r²SCAN run on Hf₄Pt₄InSn₃ intermetallic (No. 215), neutral V_Hf defect, Hf-rich conditions finished: E_f = 3.70 eV
RPBE run on tantalum gold nitride (Ta₃Au₂N₂) (No. 194), (0001) surface plane, slab: large finished: CO adsorption energy (RPBE) = -0.26 eV
HSE06 run on Cs₂C₂O₄ (No. 55) finished: calculated minimum direct band gap = 4.95 eV
r²SCAN run on BaPbAl4O8 (Pmn21) finished: total magnetic moment per atom = 0.00 μ_B/atom
r²SCAN run on ScFe₂Sn intermetallic (No. 139) finished: V/N = 16.1 Å³/atom
r2SCAN+rVV10 run on barium gallium selenide (BaGa₄Se₇) (No. 7), (010) surface plane finished: surface energy = 0.60 J/m²
r2SCAN+rVV10 run on In₄ZnCdSe₄S₄(331) surface (No. 216) (remark: may be polar) finished: surface energy = 0.66 J/m²
HSE06 with spin-orbit coupling run on sodium silver arsenide (Na₂AgAs) (No. 63) finished: calculated band-gap energy = 1.22 eV
HSE06 run on indium tin iodide (InSnI₃) (No. 62) finished: calculated band-gap energy = 2.37 eV
r²SCAN run on PtK₃HS₂O₆Cl₂ (No. 36) finished: V/N = 18.4 Å³/atom; vs lab value: volume = 18.66 Å³/atom (diffraction)
r²SCAN run on SnMoW₁₃V₂As (No. 107) finished: density = 15.82 g/cm3, atomization energy per atom = 6.96 eV per atom, density of states at the Fermi level = 0.426 per eV per atom
r2SCAN+rVV10 run on barium germanide (BaGe) (No. 141) finished: weighted surface energy of the Wulff shape = 0.47 J/m², relative area of the most exposed facet family in the Wulff construction = 46 %, particle flatness (Wulff model) = 1.47, elongation of the equilibrium crystal shape = 1, Wulff shape sphericity Ψ = 0.88, formation energy at a particle size of 5 nm = -0.556 eV per atom
r²SCAN run on Ta₂AlInLa₂O₁₀ (No. 15) finished: bulk modulus = 90 GPa
r²SCAN run on strontium neodymium gallium oxide (SrNdGaO₄) (No. 107) finished: V/N = 13.0 Å³/atom
r²SCAN run on Pt₁₂Si₅P (No. 123) finished: total magnetic moment per atom = 0.00 μ_B/atom
HSE06 run on Co₂GaAl intermetallic (No. 225) finished: calculated band-gap energy = 0.00 eV